Calculated properties

At the DFT (LDA) level, Ba2Ni2Pt (P-3m1) shows a V/N of 27.8 Å³ per atom.

According to PBEsol+SOC, tetragonal ZnPdMg₅ (No. 123) has a V/N of 19.8 Å³ per atom.

According to rMS-RPBEl, GaAl4N5 (I-4) has a V/N of 10.8 Å³ per atom.

According to DFT-HSE06, tetragonal Hf₂GeN₄ (No. 122) (+2.4% uniaxial strain along [001]) has a V/N of 12.9 Å³ per atom.

According to DFT-PBEsol, cubic Al₂Y₆O (No. 225) has a V/N of 23.5 Å³ per atom.

According to AM05, rhombohedral PdBaGe₂ (No. 166) has a V/N of 23.2 Å³ per atom.

At the vdW-DF3-opt2 level, orthorhombic Mo₂VTiN₂ (No. 44) shows a V/N of 11.4 Å³ per atom.

According to PET-OMat-S (machine-learned potential), orthorhombic Al₂GaBSb₄ (No. 25) has a V/N of 27.0 Å³ per atom.

According to AM05, orthorhombic RbCs₃Br₃I (No. 38) has a V/N of 49.9 Å³ per atom.

At the HISS+SOC level, Ta4MoW5 (P4/mmm) shows a V/N of 16.5 Å³ per atom.

At the BEEF-vdW level, tetragonal Mg₅SSe₄ (No. 139) (-0.75% biaxial strain in the (001) plane) shows a V/N of 20.3 Å³ per atom.

At the rigid-ion Morse (force field) level, tetragonal CoMgO₂ (No. 123) (remark: not the ground state) shows a V/N of 9.5 Å³ per atom.

According to PET-MAD-S 1.6 (machine-learned potential), GaSc4N5 (I-4) has a V/N of 13.8 Å³ per atom.

According to r2SCAN+rVV10, tetragonal Al₅CoTaTi (No. 123) (remark: not the ground state) has a V/N of 15.3 Å³ per atom.

At the DFT-PBEsol level, triclinic Bi₂Zn₂MgCaN₆ (No. 1) shows a V/N of 14.8 Å³ per atom.

According to r2SCAN+SOC, Cs2PbCl2At2 (I4/mmm) (at 1.5 GPa) has a V/N of 42.1 Å³ per atom.

According to DFT-HSE06, LaLi5F8 (I-4m2) has a V/N of 11.1 Å³ per atom.

At the DFT (LDA) level, HfZrTiTeS5 (P1) shows a V/N of 21.4 Å³ per atom.

According to DFT-PBEsol, rhombohedral LiNaCsAs (No. 160) has a V/N of 31.8 Å³ per atom.

At the LAK level, hexagonal tungsten digermanide (WGe₂) (No. 180) shows a V/N of 15.3 Å³ per atom.

At the DFT-PBEsol level, monoclinic PbRh₅ (No. 10) (remark: doubtful: it relaxed to a cell whose proportions differ from the given one's by over 8%) shows a V/N of 14.9 Å³ per atom.

At the DFT (LDA) level, cubic AuSr₂As (No. 225) shows a V/N of 25.4 Å³ per atom.

According to SG4, orthorhombic SnSi₃ (No. 63) (-1% biaxial strain in the (001) plane) has a V/N of 22.5 Å³ per atom.

At the r2SCAN+rVV10+SOC level, monoclinic NbCuO₃ (No. 12) (+2% biaxial strain in the (001) plane) shows a V/N of 13.7 Å³ per atom. As measured, unstrained NbCuO3 (C2/m) has a volume of 13.54 Å³/atom (diffraction).

At the SCAN level, orthorhombic PbSn₂Si₅ (No. 35) shows a V/N of 25.3 Å³ per atom.

At the PET-OMAD-S (machine-learned potential) level, monoclinic BiIn₂SbS₄ (No. 10) shows a V/N of 24.3 Å³ per atom.

At the DFT-PBEsol level, LaCuSi (P63/mmc) (-1.5% uniaxial strain along [11-20]) shows a V/N of 20.6 Å³ per atom. Experimentally, unstrained LaCuSi (P63/mmc) has a volume of 21.41 Å³/atom (diffraction).

According to DFT (LDA), Ti2MoPd3Ge3 (Amm2) has a V/N of 14.8 Å³ per atom.

At the AM05 level, monoclinic Al₂PdCuTa₂ (No. 12) shows a V/N of 14.7 Å³ per atom.

According to PET-MAD-S 1.6 (machine-learned potential), Y4HfRu (P4/mmm) has a V/N of 27.0 Å³ per atom.

At the TM level, tetragonal ScFe₂VN (No. 123) shows a V/N of 11.9 Å³ per atom.

According to DFT-HSE06, rhombohedral AlGa₄PAs₄ (No. 160) (-0.75% biaxial strain in the (0001) plane) has a V/N of 22.2 Å³ per atom.